VMn2 (I4/mmm, No. 139) by DFT-HSE06 -> volume 11.2 Å³/atom
Ag2Si (R-3m, No. 166) by MACE-MPA-0 (machine-learned potential) -> volume 17.7 Å³/atom
PbSr3S4 (P4/mmm, No. 123) by DFT-PBEsol -> volume 26.5 Å³/atom
antimony(V) oxide (C2/c, No. 15) by DFT-PBEsol -> volume 11.6 Å³/atom; vs experiment: volume = 11.37 Å³/atom (diffraction)
MgCdSSe (P3m1, No. 156), P = 1 GPa by DFT-r2SCAN -> volume 25.4 Å³/atom
ordered Ta2.5Nb0.5C2 (P4/m, No. 83) by PET-OMat-S (machine-learned potential) -> volume 12.2 Å³/atom
LaSc2Br3At6 (Cm, No. 8) by HSE06+D3(BJ) -> volume 36.7 Å³/atom
GaAl2As3 (Immm, No. 71) by GFN1-xTB (tight binding) -> volume 17.5 Å³/atom
MgZr2Cu (P4mm) by PET-MAD-S 1.6 (machine-learned potential) -> volume 19.8 Å³/atom
BaMgS2O8 (R-3) by r²SCAN+D3(BJ) -> volume 12.5 Å³/atom
ZrPt2S5Se (P3m1) by rVV10 -> volume 20.8 Å³/atom
TaNb3C2N2 (P-6m2, No. 187) by DFT-r2SCAN -> volume 10.9 Å³/atom
CuAu-ordered InGaP2 (P-4m2) by GFN1-xTB (tight binding) -> volume 24.1 Å³/atom
TaRuCo (P6_3/mmc, No. 194) by DFT-PBEsol -> volume 13.4 Å³/atom
Ni3Ga2Al (P-3m1, No. 164) by SCAN+rVV10 -> volume 11.6 Å³/atom
VIr3 (Pm-3m), at 9 GPa by rVV10 -> volume 14.1 Å³/atom; vs experiment: VIr3 (Pm-3m) at ambient pressure: volume = 13.83 Å³/atom (diffraction)
LaAgZnGa2 (F222) by DFT-r2SCAN -> volume 20.3 Å³/atom
AgPbBr3 (Pm, No. 6), (001)-plane biaxial strain: -1.2% by MACE-MPA-0 (machine-learned potential) (remark: doubtful) -> volume 38.3 Å³/atom
Ta2Pd (Fmmm, No. 69) by DFT-r2SCAN -> volume 16.7 Å³/atom
Cu3AsSe4 (P-43m) by TPSS -> volume 22.0 Å³/atom
Ca3Cu2Zn2P4 (P-3m1, No. 164), -4.5% axial strain in the [0001] direction by r²SCAN+rVV10 -> volume 17.9 Å³/atom; vs experiment: unstrained Ca3Cu2Zn2P4 (P-3m1): volume = 18.71 Å³/atom (diffraction)
Sn2ZrS3Se3 (P3m1, No. 156), P = 2 GPa by HSE06+D3(BJ) -> volume 21.9 Å³/atom
CuAgAl2C2O2Cl8 (P1, No. 1) by PET-OMat-S+D3(BJ) (machine-learned potential) -> volume 23.7 Å³/atom
BaAuO2 (C2/m) by DFT-PBEsol -> volume 22.6 Å³/atom
hafnium nitride (P6_3/mmc, No. 194) by PET-OMAD-S (machine-learned potential) -> volume 11.3 Å³/atom; vs experiment: HfN (Fm-3m): volume = 11.53 Å³/atom (diffraction)
niobium arsenide (I4_1md, No. 109), (100)-plane biaxial strain: +2.4% by DFT-HSE06 -> volume 17.7 Å³/atom; vs experiment: unstrained NbAs (I41md): volume = 17.39 Å³/atom (diffraction)
LiAg2Ge (Fm-3m, No. 225) by DFT-PBEsol -> volume 15.6 Å³/atom; vs experiment: volume = 15.82 Å³/atom (diffraction)
hafnium monosulfide (I4_1md, No. 109) by DFT-HSE06 -> volume 16.8 Å³/atom
SiPtO4 (P2/m, No. 10) by DFT-PBEsol -> volume 9.3 Å³/atom
L12 PtPd3 (Pm-3m), -3% biaxial strain in the (001) plane by EAM (force field) -> volume 14.4 Å³/atom
In2GaAlAs4 (I-4) by DFT-PBEsol -> volume 25.3 Å³/atom
CuAu-ordered CuInS2 (P-4m2), -1.5% biaxial strain in the (110) plane by SevenNet-l3i5+D3(BJ) (machine-learned potential) -> volume 20.7 Å³/atom; vs experiment: unstrained CuInS2 (I-42d): volume = 21.04 Å³/atom (diffraction)